{"formula": "trigonal ZrSn2O6", "sg": "P-31m", "xc": "DFT-r2SCAN", "remark": "without LO-TO splitting", "maximum zone-center phonon frequency (no LO-TO splitting) [cm⁻¹]": 715}
{"formula": "orthorhombic PbLaNaSeTe2", "sg": "Cmcm", "xc": "DFT-r2SCAN", "remark": "without LO-TO splitting", "maximum zone-center phonon frequency (no LO-TO splitting) [cm⁻¹]": 239}
{"formula": "orthorhombic CaNb2O5", "sg": "Pmmn", "xc": "DFT-PBEsol", "remark": "without LO-TO splitting", "maximum zone-center phonon frequency (no LO-TO splitting) [cm⁻¹]": 812}
{"formula": "monoclinic PbGe2Te3", "sg": "Cm", "xc": "DFT-PBEsol", "remark": "without LO-TO splitting", "maximum zone-center phonon frequency (no LO-TO splitting) [cm⁻¹]": 139}
{"formula": "tetragonal Pd3Hg", "sg": "I4/mmm", "case": "same cell size and shape as Pd3In", "xc": "PET-OMAD-S (machine-learned potential)", "remark": "without LO-TO splitting", "maximum zone-center phonon frequency (no LO-TO splitting) [cm⁻¹]": 200}
{"formula": "tetragonal TaGeP", "sg": "P4/nmm", "xc": "PET-MAD-S 1.6 (machine-learned potential)", "remark": "without LO-TO splitting", "maximum zone-center phonon frequency (no LO-TO splitting) [cm⁻¹]": 342}
{"formula": "tetragonal LaScPt2Zn", "sg": "I-4m2", "case": "(001)-plane biaxial strain: +3%, cell clamped out of plane", "xc": "DFT-HSE06", "remark": "without LO-TO splitting", "maximum zone-center phonon frequency (no LO-TO splitting) [cm⁻¹]": 220}
{"formula": "chalcopyrite CuInS2", "sg": "I-42d", "case": "+3% biaxial strain in the (001) plane, other dimensions held", "lab value": "unstrained CuInS2 (I-42d): highest zone-centre phonon 328 cm⁻¹ (infrared spectroscopy)", "xc": "SOGGA", "remark": "without LO-TO splitting", "maximum zone-center phonon frequency (no LO-TO splitting) [cm⁻¹]": 292}
{"formula": "tetragonal CdPbSe2", "sg": "P4/mmm", "xc": "rVV10", "remark": "without LO-TO splitting", "maximum zone-center phonon frequency (no LO-TO splitting) [cm⁻¹]": 118}
{"formula": "tetragonal Ba2Co2OSe2F2", "sg": "I4/mmm", "xc": "DFT-HSE06", "remark": "without LO-TO splitting", "maximum zone-center phonon frequency (no LO-TO splitting) [cm⁻¹]": 372}
{"formula": "tetragonal Hf2RhAu3", "sg": "P4mm", "case": "uniaxially strained by +1% along [110]", "xc": "SevenNet-0 (machine-learned potential)", "remark": "without LO-TO splitting", "maximum zone-center phonon frequency (no LO-TO splitting) [cm⁻¹]": 161}
{"formula": "trigonal SrCa2Te3", "sg": "P-3m1", "xc": "MACE-MPA-0+D3(BJ) (machine-learned potential)", "remark": "without LO-TO splitting", "maximum zone-center phonon frequency (no LO-TO splitting) [cm⁻¹]": 212}